First-principles data

Within HSE06 hybrid DFT, the Mg2NiGa3 (010) surface (Cmcm, No. 63) (8.5 Å slab) is found to have a computed band gap Eg of 0.0 eV.
Within DFT-LDA, ZrSnS4 (Pmc2_1, No. 26) (remark: doubtful: the gap is so narrow that the bands may be crossed or inverted) is found to have a computed band gap Eg of 0.1 eV.
the CuAlSeTe (010) surface (Cc, No. 9) (16.3 Å slab) was studied in r2SCAN meta-GGA, where its computed band gap Eg equals 1.2 eV.
A (110)-oriented slab of SrLaAgIn (slab thickness of about 8 Å) was studied in HISS+SOC, where its computed band gap Eg equals 0.0 eV.
Within vdW-DF-cx, CaIrAu (Imma, No. 74) is found to have a computed band gap Eg of 0.0 eV.
the GaAl4P2As3 (11-20) surface (R3m, No. 160) (4.0 Å slab) was studied in DFT (PBEsol), where its computed band gap Eg equals 1.9 eV.
Mg2Cd3AgCu2 (C222, No. 21) was studied in DFT (PBEsol), where its computed band gap Eg equals 0.0 eV.
Within OFR2, Ir2Rh (P-3m1) is found to have a computed band gap Eg of 0.0 eV.
the rhombohedral ScCuO2 (11-20) surface (4.8 Å slab) was studied in HSE06 hybrid DFT, where its computed band gap Eg equals 3.3 eV. As measured, bulk ScCuO2 (3-layer polytype, R-3m) has an optical gap of 3.88 eV (powder, UV-vis absorption spectra).
Within HSE06 hybrid DFT, the CoAg (11-20) surface (P3m1, No. 156) (6.7 Å slab) is found to have a computed band gap Eg of 0.0 eV.
Within DFT (PBEsol), Hf2PdNiSi2 (R3m, No. 160) is found to have a computed band gap Eg of 0.5 eV.
Within HSE06 hybrid DFT, the (100) surface of Mn3Zn2Ga2 (C2/m) (13.4 Å film) is found to have a computed band gap Eg of 0.0 eV.
Within HSE06 hybrid DFT, PdAu2Sn2Sb2 (C2/m, No. 12) is found to have a computed band gap Eg of 0.0 eV.
The (110) surface of LaCoC2 (Amm2) (11.8 Å film) was studied in DFT (PBEsol) (remark: doubtful: the gap is so narrow that the bands may be crossed or inverted), where its computed band gap Eg equals 0.0 eV.
the TaCo4Al3 (100) surface (I4/mmm, No. 139) (10.2 Å slab) was studied in r2SCAN+rVV10, where its computed band gap Eg equals 0.0 eV.
Within HSE03, Pb4Sn2S2TeSe3 (Cm, No. 8) is found to have a computed band gap Eg of 0.2 eV.
ordered CsI0.5Br1.5 (Cm, No. 8) was studied in CAM-B3LYP (remark: doubtful: the step to a band edge, which was taken from another method's bands, may not hold here), where its computed band gap Eg equals 5.9 eV.
Within HSE06 hybrid DFT, AgAlSnSe4 (Imma) is found to have a computed band gap Eg of 0.7 eV. In experiments on AgAlSnSe4 (tetragonal), the band gap is 1.85 eV.
Within HISS+SOC, the Ba2Sr3Ca4 (100) surface (C2/m, No. 12) (8.3 Å slab) is found to have a computed band gap Eg of 0.0 eV.
Within HSE06+D3, InSbS (Pm, No. 6) is found to have a computed band gap Eg of 1.5 eV.
the lonsdaleite silicon (10-11) surface (7.3 Å film with H-terminated surfaces) was studied in HSE12s, where its computed band gap Eg equals 1.7 eV. Experiment gives bulk Si (4-layer polytype, P63/mmc) a band gap of 1.2 eV (optical transmission).
the SrRuP (100) surface (P4/nmm, No. 129) (10.0 Å slab) was studied in HSE06 hybrid DFT, where its computed band gap Eg equals 0.0 eV.
Within optPBE-vdW, a (010) slab of suredaite (PbSnS3) (3.9 Å slab) is found to have a computed band gap Eg of 2.3 eV. Experimentally, bulk PbSnS3 (orthorhombic, Pnma) has a band gap of 1.05 eV.
Within evGW0@r2SCAN, the BaCaPb (001) surface (P4/nmm, No. 129) (8.4 Å slab) is found to have a computed band gap Eg of 0.9 eV.
A (100) film of Ta4WC5 (about 14 Å thick ({211} on the underlying cubic axes), with Hf for the outermost Ta) was studied in HSE06 hybrid DFT, where its computed band gap Eg equals 0.0 eV.
InNiF6 (R-3, No. 148) was studied in HSE06 hybrid DFT (remark: doubtful: the cells may be in different spin or electronic states, so their differences needn't come from the stated change), where its computed band gap Eg equals 2.0 eV.
TeO2 (tellurium dioxide) (Fdd2, No. 43) was studied in HSEsol+SOC, where its computed band gap Eg equals 4.4 eV. In the lab, TeO2 (amorphous) shows an optical gap of 3.79 eV (UV optical absorption).
the PtSbAs (001) surface (P2_13, No. 198) (12.4 Å slab) was studied in HSE06 hybrid DFT, where its computed band gap Eg equals 0.3 eV.
Au2SiTe4 (I-42m) was studied in HISS, where its computed band gap Eg equals 0.0 eV.
Ag2AlBS4 (C2) was studied in DSH, where its computed band gap Eg equals 3.7 eV.
Al4Si2SeS (I-4, No. 82) was studied in HSE12, where its computed band gap Eg equals 1.9 eV.
the La2RhPdGe4 (110) surface (Amm2, No. 38) (4.6 Å slab) was studied in DFT (PBEsol), where its computed band gap Eg equals 0.0 eV.